VMo2TaS8 (space group Pmm2), +1.5% shear strain between [010] and [100]
functional: r²SCAN+D3(BJ)
remark: without LO-TO splitting
highest optical phonon frequency at Γ: 430 1/cm

VGe2 (space group Fddd)
functional: GGA-PBEsol
remark: without LO-TO splitting
highest optical phonon frequency at Γ: 299 1/cm

C2HfTa2V (space group Pm, No. 6)
functional: PET-OMAD-S (machine-learned potential)
remark: without LO-TO splitting
highest optical phonon frequency at Γ: 675 1/cm

CaIMgSb (space group R-3m, No. 166)
functional: HSE06+D3
remark: without LO-TO splitting
highest optical phonon frequency at Γ: 266 1/cm

CMgSc2 (space group R-3m, No. 166)
functional: GGA-PBEsol
remark: without LO-TO splitting
highest optical phonon frequency at Γ: 484 1/cm

CaCu4La (space group Imm2, No. 44)
functional: GGA-PBEsol
remark: without LO-TO splitting
highest optical phonon frequency at Γ: 199 1/cm

CN2Zn (space group I-42d, No. 122), under 6 GPa
functional: GGA-PBEsol
remark: without LO-TO splitting
highest optical phonon frequency at Γ: 2136 1/cm

CuF6Pb (space group R-3, No. 148)
functional: PET-OMat-S (machine-learned potential)
remark: without LO-TO splitting
highest optical phonon frequency at Γ: 439 1/cm

AsBiOSr4 (space group I4mm, No. 107)
functional: PET-MAD-S 1.6 (machine-learned potential)
remark: without LO-TO splitting
highest optical phonon frequency at Γ: 317 1/cm

Y3SiC (space group Pm-3m), on the lattice of Sc3SiC
functional: GGA-PBEsol
remark: without LO-TO splitting
highest optical phonon frequency at Γ: 622 1/cm

CuGaIrPd (space group F-43m, No. 216), biaxial ε_∥ = -1%, (001) plane
functional: GGA-PBEsol
remark: without LO-TO splitting
highest optical phonon frequency at Γ: 222 1/cm

CdCsP (space group P4/nmm, No. 129)
functional: GGA-PBEsol
remark: without LO-TO splitting
highest optical phonon frequency at Γ: 248 1/cm

AsB2P (space group P-4m2, No. 115), biaxial ε_∥ = +1.5%, (100) plane
functional: GFN1-xTB (tight binding)
remark: without LO-TO splitting
highest optical phonon frequency at Γ: 728 1/cm

CGe3Sn2 (space group P3m1, No. 156)
functional: HSE
remark: without LO-TO splitting
highest optical phonon frequency at Γ: 609 1/cm

zinc-blende HgSe (space group F-43m, No. 216), uniaxial strain ∥ [111]: -1.5%
functional: N12
remark: without LO-TO splitting
highest optical phonon frequency at Γ: 120 1/cm
expt.: unstrained HgSe (F-43m): highest zone-centre phonon 132 cm⁻¹ (far-infrared reflectivity)

AgF6Ti (space group P-1, No. 2), biaxial ε_∥ = +1%, (001) plane
functional: HISS
remark: without LO-TO splitting
highest optical phonon frequency at Γ: 685 1/cm

ordered NbSe1.5Te0.5 (space group P-6m2, No. 187)
functional: rVV10
remark: without LO-TO splitting
highest optical phonon frequency at Γ: 272 1/cm

Pt2RhZn (space group Cmmm, No. 65)
functional: DFT-LDA
remark: without LO-TO splitting
highest optical phonon frequency at Γ: 240 1/cm

eta-AuSn4 (space group Ccce)
functional: GGA-PBEsol
remark: without LO-TO splitting
highest optical phonon frequency at Γ: 140 1/cm

S (space group C2221, No. 20)
functional: BEEF-vdW
remark: without LO-TO splitting
highest optical phonon frequency at Γ: 488 1/cm
expt.: S (Fddd): highest zone-centre phonon 476.8 cm⁻¹ (vibrational spectroscopy below 20 K)

cubic perovskite BaNbO3 (space group Pm-3m, No. 221)
functional: HSE
remark: without LO-TO splitting
highest optical phonon frequency at Γ: 529 1/cm

ordered Ge0.125Si0.875C (space group R3m, No. 160)
functional: r²SCAN
remark: without LO-TO splitting
highest optical phonon frequency at Γ: 955 1/cm

MgZnSeS (space group P1), on the lattice of MgCdSeS
functional: PET-MAD-S 1.6 (machine-learned potential)
remark: without LO-TO splitting
highest optical phonon frequency at Γ: 301 1/cm

GaGeZn2Zr2 (space group P-6m2, No. 187)
functional: GGA-PBEsol
remark: without LO-TO splitting
highest optical phonon frequency at Γ: 261 1/cm